1. PdAu5 in Cmmm: DFT-PBEsol formation energy -0.06 eV/atom
2. hexagonal C₂GeSbTi₄ in P-6m2: PET-OMAD-S (machine-learned potential) elastic constant C44 109.7 GPa, Poisson's ratio (Hill average) 0.244, longitudinal speed of sound in a polycrystal 6.607 km/s, transverse speed of sound in a polycrystal 3.844 km/s, elastic Debye temperature 530.0 K
3. orthorhombic ordered Al₀.₅Ga₀.₅Sb₀.₂₅As₀.₇₅ in Pmm2, (001) biaxial strain, ε = +1.5%: GFN1-xTB (tight binding) energy relative to the unstrained cell 2.360 meV/atom, mean in-plane stress, positive in tension 1.023 GPa
4. RhNiP in F-43m: DFT-PBEsol (remark: without LO-TO splitting) highest zone-center phonon 353 cm-1
5. trigonal Al₂AsIn₄N₅ in P3m1: PET-MAD-S 1.6 (machine-learned potential) formation energy -0.37 eV/atom
6. rhombohedral ordered In₀.₆Al₀.₄As in R3m, external pressure of 4 GPa: SevenNet-l3i5+D3(BJ) (machine-learned potential) (remark: without LO-TO splitting) highest zone-center phonon 365 cm-1
7. Be2SeTe in I-42d, +0.75% biaxial strain in the (100) plane: B3PW91 calculated band gap 3.38 eV
8. trigonal Se₃TaTeW in P3m1, [0001]–[1-100] shear strain: +3%: HSE06+D3(BJ) density of states within about 0.2 eV of the Fermi level 0.428 states/eV per atom, energy relative to the unstrained cell 1.297 meV/atom, shear stress 0.626 GPa
9. GdIr2Si2 in I4/mmm, +2% biaxial strain in the (001) plane, other dimensions held: LDA+U calculated band gap 0.00 eV
10. tetragonal Al₂BLaRu₂ in P4/mmm: HISS calculated band gap 0.00 eV
11. monoclinic ordered AlP₀.₃₇₅As₀.₅Sb₀.₁₂₅ in Pm: DFT-PBEsol lowest optical phonon at the zone centre (negative if imaginary) 49.03 cm⁻¹
12. tetragonal AsBaMn in P4/nmm: LDA (VWN) density of states within about 0.2 eV of the Fermi level 0.716 states/eV per atom, spin polarisation near the Fermi level -37.24 %, largest spin moment on one atom 1.930 μB
13. tetragonal Ba₂Ca₄HfO₈ in I4/mmm: r²SCAN+rVV10 formation energy -3.14 eV/atom
14. KNbO3 in Amm2, +2.4% biaxial strain in the (001) plane: revTPSS energy relative to the unstrained cell 13.61 meV/atom, mean in-plane stress, positive in tension 7.088 GPa
15. orthorhombic ordered Sn₀.₂₅Si₀.₇₅ in Imm2, +1.6% axial strain in the [001] direction: M08-HX calculated smallest direct gap 2.793 eV
16. Pt3Ni2Au in P4/mmm: MS0 magnetic moment 0.49 μB/atom
17. cubic PdSbV₆ in Pm-3: MACE-MPA-0 (machine-learned potential) formation energy -0.11 eV/atom
18. tetragonal AlRhZn₂ in I-4m2: DFT (r2SCAN) volume 13.6 Å³/atom
19. Pd2Ag2Al in I4/mmm: DFT-PBEsol density of states within about 0.2 eV of the Fermi level 0.272 states/eV per atom, shear modulus (Hill average) 50.88 GPa, Young's modulus (Hill average) 136.9 GPa, elastic constant C11 222.8 GPa, elastic constant C12 92.04 GPa, elastic constant C13 130.6 GPa
20. orthorhombic Be₂CdS₂Se in Imm2: DFT-PBEsol electron effective mass 0.44 m_e
21. tetragonal Fe₇N₂Zn in I4/mmm: PET-OMat-S (machine-learned potential) formation energy 0.02 eV/atom
22. tetragonal I₄MgRb₂ in I4/mmm: DFT (LDA) (remark: doubtful: it includes the strain energy of another functional's geometry) formation energy -1.57 eV/atom
23. half-Heusler sodium zinc antimonide: r²SCAN+D3(BJ) electron effective mass 0.04 m_e
24. tetragonal Au₃CuMn₂ in P4/mmm: LDA (VWN) density of states within about 0.4 eV of the Fermi level 0.587 states/eV per atom, largest spin moment on one atom 3.615 μB
25. NaScTe2 in P63/mmc: DFT (r2SCAN) calculated smallest direct gap 1.523 eV
26. HfTi2Rh3Ni2B in Amm2: DFT-PBEsol longitudinal speed of sound in a polycrystal 6.024 km/s, transverse speed of sound in a polycrystal 3.256 km/s, elastic Debye temperature 460.6 K
27. tetragonal Ag₃BaGa in I4mm: DFT-PBEsol bulk modulus 60 GPa
28. orthorhombic ordered TlI₀.₅Cl₀.₅ in Amm2: r²SCAN+rVV10 volume 34.5 Å³/atom
29. monoclinic ordered Sc₀.₆Ga₀.₄N in C2/m: hybrid DFT (HSE06) calculated smallest direct gap 2.666 eV
30. tetragonal ordered Ag₂AuTa₀.₅Nb₀.₅Se₄ in P-4m2: DFT (r2SCAN) hole mass (harmonic mean over directions) 0.568 m_e, highest zone-centre vibration of the computed cell 279.6 cm⁻¹
31. AuBr3 in P-1: DFT (LDA) volume 27.0 Å³/atom [lab value: AuBr3 (P21/c): volume = 30.66 Å³/atom (diffraction)]
32. orthorhombic Be₂Cd₃STe₄ in Imm2: HSEsol calculated smallest direct gap 1.722 eV